SevenNet-0 (machine-learned potential) run on Be₃ZnS₂Te₂ (space group P3m1) finished: volume = 20.1 Å³/atom
WC run on cubic calcium metasilicate perovskite, -1.5% axial strain in the [001] direction finished: volume = 9.0 Å³/atom; vs experiment: unstrained CaSiO3 (P-1): volume = 13.26 Å³/atom (diffraction)
HSE06+D3 run on Sn₂PtS₃Se₃ (space group P3m1), +1.6% biaxial strain parallel to (0001) finished: volume = 23.5 Å³/atom
BEEF-vdW run on Pb₂CaNSb (space group P4/mmm) finished: volume = 26.0 Å³/atom
vdW-DF2 run on Cu2HgPbS3Se (space group Cm) finished: volume = 26.2 Å³/atom
PET-OMat-S (machine-learned potential) run on intermetallic Ta₇V (space group Pmmm), +0.8% biaxial strain parallel to (100) finished: volume = 17.8 Å³/atom
AM05 run on silver aluminum sulfide (space group P3m1) finished: volume = 17.9 Å³/atom; vs experiment: volume = 18.14 Å³/atom (diffraction)
r²SCAN run on cadmium zinc lead oxide (CdZnPbO₄) (space group P2/m) finished: volume = 12.9 Å³/atom
PET-OMat-S (machine-learned potential) run on Ti6CoAg (space group I4/mmm) finished: volume = 16.2 Å³/atom
PBEsol run on nickel palladium telluride (Ni₃PdTe₈) (space group C2/m) finished: volume = 22.3 Å³/atom
LDA run on SnTe2 (space group Pa-3), started as Pbca finished: volume = 34.1 Å³/atom
rev-vdW-DF2 run on 1T-TiSe2 (space group P-3m1), +0.75% uniaxial strain along [1-100] finished: volume = 21.5 Å³/atom; vs experiment: unstrained TiSe2 (P-3m1): volume = 21.80 Å³/atom (diffraction)
PBEsol run on intermetallic Pt₁₀NiPd (space group C2/m) finished: volume = 14.8 Å³/atom
PBEsol run on intermetallic Tl₃Bi (space group P6₃/mmc) finished: volume = 32.5 Å³/atom
OFR2 run on Co2AlSi (space group Fm-3m), no spin finished: volume = 10.6 Å³/atom
PBEsol run on Mg2In4AlZnSn4 (space group I222), -1% biaxial strain in the (010) plane finished: volume = 24.0 Å³/atom